1. tetragonal Pd1 Si3 Sr1 (#107): PBEsol elastic constant C33 156.8 GPa, elastic constant C44 59.72 GPa, Poisson's ratio (Hill average) 0.292, longitudinal speed of sound in a polycrystal 5.608 km/s, transverse speed of sound in a polycrystal 3.042 km/s, elastic Debye temperature 384.2 K [experiment: Debye temperature 359 K (polycrystal, calorimetric, low-temperature heat capacity)]
2. tetragonal ordered NbW0.2Mo0.8 (#123): HSE06 calculated band gap 0.00 eV
3. rhombohedral Fe1 Ni3 (11-20) (#166), 7.4 Å film: r2SCAN surface energy 2.42 J/m2
4. tetragonal Au2 Ni1 Zn1 (110) (#99), 8.1 Å film: LDA (remark: doubtful: it includes the strain energy of another functional's geometry) surface energy 1.55 J/m2
5. tetragonal Cu1 Mn1 Ni2 (100) (#139), 3.6 Å film: HSE06 (remark: doubtful: it includes the strain energy of another functional's geometry) surface energy 1.58 J/m2
6. orthorhombic Hf1 S1 Zr1 (#44): PET-OMat-S (machine-learned potential) bulk modulus 121 GPa
7. Sr7Pd2Ag2 (Imm2): WC density of states within about 0.4 eV of the Fermi level 0.565 states/eV per atom
8. ZrCo2Al (Fm-3m), (110) surface, 6.4 Å film: HSE12s magnetic moment 0.63 μB/atom
9. cubic K2 P1 Rb1 (#225): PET-MAD-S 1.6 (machine-learned potential) (remark: without LO-TO splitting) highest zone-center phonon 140 cm-1
10. orthorhombic RuC4O4 (ruthenium tetracarbonyl) (#72), B on the C site (BC) (site 1 of 2), 1 in 16: r2SCAN+rVV10 lattice constant a 6.851 Å, lattice constant b 13.91 Å, lattice constant c 5.744 Å, mean distance from the doped site to its nearest neighbour 1.223 Å, change in volume per atom 0.475 %
11. Au1 Ni1, thin film exposing the (001) face, about 14 Å thick, with Cu for the outermost Au: PBEsol mean distance to the nearest neighbour 2.451 Å, height between the outermost atoms 10.91 Å, distance from a replaced site to the nearest atom of the rest of the film 2.409 Å
12. orthorhombic europium(II) iodide (#61): HSE06 (remark: doubtful: it includes the strain energy of another functional's geometry) formation energy -1.92 eV/atom [experiment: EuI2 (P21/c): formation enthalpy -574.6 kJ/mol, or -1.985 eV/atom (298 K, Knudsen effusion)]